DFT results

Calculations on Ga2Al5As7 in C2 (under biaxial strain of +3% in the (100) plane, other dimensions fixed) with PET-OMat-S+D3(BJ) (machine-learned potential) yield a strain energy E_s of 19.93 meV/atom and a mean in-plane normal stress in the tension-positive convention of 4.376 GPa.

With PW91, we obtain for antiferrodistortive SrTiO3 (under biaxial strain of -3.6% in the (001) plane) a theoretical E_g^dir of 2.207 eV. In the lab, unstrained SrTiO3 (perovskite, I4/mcm) shows a band gap of 3.26 eV (single crystal, 3 K, optical absorption).